At the SevenNet-l3i5 (machine-learned potential) level, Hg1 In7 (space group Fm-3m, No. 225) (remark: without LO-TO splitting) shows a highest-frequency Γ mode without LO–TO splitting of 59 cm^-1. According to PET-OMAD-S (machine-learned potential), Au2 La3 (space group R-3c, No. 167) (remark: without LO-TO splitting) has a highest-frequency Γ mode without LO–TO splitting of 125 cm^-1. At the DFT (PBEsol) level, LaPtGeSi (space group Cmcm) (remark: without LO-TO splitting) shows a highest-frequency Γ mode without LO–TO splitting of 336 cm^-1. According to Tersoff (force field), 4H-Ge (space group P63/mmc, No. 194) (+3% shear, axes [0001] and [11-20]) (remark: without LO-TO splitting) has a highest-frequency Γ mode without LO–TO splitting of 336 cm^-1. As measured, unstrained Ge (diamond cubic, Fd-3m) has a highest zone-centre phonon of 300.5 cm⁻¹ (300 K, micro-Raman spectroscopy). At the DFT (PBEsol) level, Bi1 Sn1 Tl1 (space group I4mm, No. 107) (remark: without LO-TO splitting) shows a highest-frequency Γ mode without LO–TO splitting of 80 cm^-1. According to MACE-MPA-0 (machine-learned potential), ordered Ba0.5Sr0.5SbO3 (space group Cm, No. 8) (remark: without LO-TO splitting) has a highest-frequency Γ mode without LO–TO splitting of 602 cm^-1. At the DFT (r2SCAN) level, Au2 Hf1 (space group I4/mmm, No. 139) (P = 6 GPa) (remark: without LO-TO splitting) shows a highest-frequency Γ mode without LO–TO splitting of 156 cm^-1. According to Stillinger-Weber (force field), Cd5HgS3Te3 (space group Cm) (remark: without LO-TO splitting) has a highest-frequency Γ mode without LO–TO splitting of 355 cm^-1. According to hybrid DFT (HSE06), TiNb2Ga3 (space group Cmmm) (remark: without LO-TO splitting) has a highest-frequency Γ mode without LO–TO splitting of 293 cm^-1. At the PET-OMat-S (machine-learned potential) level, Mg2 Pt9 Ru1 (space group P4/mmm, No. 123) (remark: without LO-TO splitting) shows a highest-frequency Γ mode without LO–TO splitting of 280 cm^-1. According to r²SCAN+D3(BJ), 1T-HfSe2 (space group P-3m1) (remark: without LO-TO splitting) has a highest-frequency Γ mode without LO–TO splitting of 223 cm^-1. According to DFT (PBEsol), Co1 Ni5 Pt4 (space group P4/mmm, No. 123) (remark: without LO-TO splitting) has a highest-frequency Γ mode without LO–TO splitting of 254 cm^-1. According to SevenNet-0+D3(BJ) (machine-learned potential), C52H32N6 (space group P-1, No. 2) (remark: without LO-TO splitting) has a highest-frequency Γ mode without LO–TO splitting of 3190 cm^-1. At the PET-OMat-S (machine-learned potential) level, C1 Cr2 Mo1 (space group Cmcm, No. 63) (remark: without LO-TO splitting) shows a highest-frequency Γ mode without LO–TO splitting of 588 cm^-1. At the PET-OMat-S (machine-learned potential) level, Fe1 Rh4 Si2 (space group R-3m, No. 166) (remark: without LO-TO splitting) shows a highest-frequency Γ mode without LO–TO splitting of 310 cm^-1. According to PET-OMAD-S (machine-learned potential), Se5 Sr1 Y4 (space group R-3m, No. 166) (remark: without LO-TO splitting) has a highest-frequency Γ mode without LO–TO splitting of 214 cm^-1.